According to GGA-PBEsol, VNbTa₂O₁₀ (space group Pmm2) has a V/N of 11.9 A^3/atom.
At the r²SCAN level, BaCaHfZrO6 (space group I-4) (-0.5% biaxial strain in the (100) plane) shows a V/N of 13.7 A^3/atom.
At the LDA level, IrO2 (space group P42/mnm) shows a V/N of 10.3 A^3/atom. Experiment gives it a volume of 10.68 Å³/atom (diffraction).
According to GGA-PBE, Cr₂YCsO₆ (space group P4/mmm) has a V/N of 11.7 A^3/atom.
At the GGA-PBE level, AgCrSe₂ (silver chromium diselenide) (space group R3m) shows a V/N of 21.4 A^3/atom. In the lab, AgCrSe2 (R3m) shows a volume of 20.66 Å³/atom (4 K, diffraction).
At the GGA-PBEsol level, WTi3Si4 (space group Pmm2) (at 4 GPa) shows a V/N of 14.1 A^3/atom.
At the GGA-PBEsol level, ordered Hf₀.₂₅Ti₀.₇₅Si (space group Pm) (uniaxial strain ∥ [001]: -2.4%) shows a V/N of 14.9 A^3/atom.
At the GGA-PBEsol level, BaH2 (space group Pnma) (-1.2% uniaxial strain along [100]) shows a V/N of 17.4 A^3/atom. In the lab, unstrained BaH2 (Pnma) shows a volume of 18.54 Å³/atom (diffraction).
According to GGA-PBE, Ni₃Y₂PCl (space group R3m) (uniaxial strain ∥ [0001]: +1%) has a V/N of 17.7 A^3/atom.
At the GGA-PBEsol level, TiWN2 (space group R-3m) shows a V/N of 9.6 A^3/atom.
According to LDA, In₂S₃ (diindium trisulfide) (space group R3̄c) has a V/N of 21.7 A^3/atom. Experimentally, In2S3 (R-3c) has a volume of 21.83 Å³/atom (diffraction).
At the GGA-PBEsol level, cubic zirconium oxide sulfide shows a V/N of 15.3 A^3/atom. When it is measured, the volume is 15.40 Å³/atom (diffraction).
According to r²SCAN, Al₂CuRu (space group Cmme) has a V/N of 13.2 A^3/atom.
According to r²SCAN, Ti₆C₅N (space group C2/m) has a V/N of 10.0 A^3/atom.
At the PET-MAD-S 1.6 (machine-learned potential) level, MoTi₄C₅ (space group R3̄m) (uniaxial strain ∥ [0001]: +0.5%) shows a V/N of 10.3 A^3/atom.
At the PET-MAD-S 1.6 (machine-learned potential) level, NiTi₃Si₄ (space group Pmm2) shows a V/N of 14.1 A^3/atom.
At the GGA-PBEsol level, YCoS3 (space group Pm-3m) shows a V/N of 17.1 A^3/atom.
At the SevenNet-l3i5 (machine-learned potential) level, Hf₂ScKO₆ (space group Amm2) shows a V/N of 14.0 A^3/atom.
At the PET-OMat-S (machine-learned potential) level, AuMn₃La₂Si₄ (space group P4̄m2) shows a V/N of 17.8 A^3/atom.
At the GGA-PBE level, Te (tellurium) (space group Pm3̄m) (+1% biaxial strain parallel to (001)) shows a V/N of 33.2 A^3/atom. In the lab, unstrained Te (P3121) shows a volume of 34.00 Å³/atom (diffraction).
According to PET-OMAD-S (machine-learned potential), TaSi₂ (tantalum disilicide) (space group Fm3̄m) has a V/N of 17.9 A^3/atom. Experimentally, TaSi2 (P6422) has a volume of 14.47 Å³/atom (diffraction).
According to MACE-MPA-0 (machine-learned potential), In3AlO6 (space group R3) has a V/N of 11.9 A^3/atom.
According to GFN1-xTB (tight binding), ordered Sn₀.₂₅Ge₀.₇₅ (space group P3m1) has a V/N of 26.1 A^3/atom.
At the MACE-MPA-0 (machine-learned potential) level, Hf₂RuKO₆ (space group C2/m) shows a V/N of 15.0 A^3/atom.